First-principles data

Bi2TiAlO6 (space group I4mm)
functional: PBEsol
computed energy gap: 0.00 eV

In₃Ga₃Al₂As₈ (space group #6)
functional: HSE06@PBE
computed energy gap: 1.01 eV

MnCoPdNi(110) (space group #25), 8.5-Å-thick slab
functional: r²SCAN
computed energy gap: 0.00 eV

GeSi₂N₄(010) (space group #11), 5.9-Å-thick slab
functional: HSE06
computed energy gap: 2.85 eV

In2TeSe (space group Cm)
functional: rev-vdW-DF2
remark: doubtful: the gap is so narrow that the bands may be crossed or inverted
computed energy gap: 0.08 eV

cobalt, (001) film, thickness ≈ 9 Å
functional: RPBE
computed energy gap: 0.00 eV

MgCd₂ZnTe₄(010) (space group #8), 6.9-Å-thick slab
functional: PBE0@PBE
computed energy gap: 3.09 eV

Cd2SeTe (space group P3m1), (11-20) surface, 6.7 Å film
functional: PBE
computed energy gap: 1.74 eV

TaNb2C3 (space group R32)
functional: PBE
computed energy gap: 0.00 eV

ScInGaN₃ (space group #156)
functional: PBEsol
computed energy gap: 1.53 eV

yttria(010) (space group #60), 8.7-Å-thick slab
functional: PBE
computed energy gap: 2.68 eV
measured: bulk Y2O3 (Ia-3): band gap 5.6 eV (approximate value)

Sn₃SiGe₃C (space group #156)
functional: SCAN
computed energy gap: 0.00 eV

MnFe5 (space group P2/m)
functional: LDA
computed energy gap: 0.00 eV

Ag₂CdSn(010) (space group #11), 9.6-Å-thick slab
functional: PBE
computed energy gap: 0.00 eV

Ge₂SeTe(010) (space group #8), 6.1-Å-thick slab
functional: HSE06
computed energy gap: 1.19 eV

Hf₂ZrS₆ (space group #148), sheet, 1 layer thick
functional: optB88-vdW
computed energy gap: 1.30 eV

Ir₂ZnSi₂(0001) (space group #164), 16.5-Å-thick slab
functional: WC
computed energy gap: 0.00 eV

niobium metal, (001) film, approximately 10 Å thick, with Ti on the outermost Nb sites
functional: PBE
computed energy gap: 0.00 eV

AgBiCl4, sheet
functional: HSE06@PBE
computed energy gap: 3.13 eV

TiPdSi₂(010) (space group #26), 4.8-Å-thick slab
functional: PBEsol
computed energy gap: 0.18 eV

Pt₂GeSi(001) (space group #4), 5.4-Å-thick slab
functional: r2SCAN+D3(BJ)-ATM+SOC
computed energy gap: 0.00 eV

Rh2O3(II)-type indium(III) oxide(100), 16.0-Å-thick slab
functional: HSE06@PBE
computed energy gap: 2.18 eV
measured: bulk In2O3 (cubic, Ia-3): band gap 2.8 eV

Pb₂SnSe₃(100) (space group #71), 10.7-Å-thick slab
functional: RPBE
remark: doubtful: so small a gap may close between the k-points
computed energy gap: 0.09 eV
measured: Pb2SnSe3 (alloy, Fm-3m): band gap 0.1 eV (film, doped, 2 K, infrared Landau-level magneto-spectroscopy)

ZrTiO4 (space group Pmma), (100) surface, 7.8 Å film
functional: PBEsol
computed energy gap: 2.43 eV
measured: bulk ZrTiO4 (alloy, Pbcn): band gap 3.65 eV (diffuse reflectance at room temperature)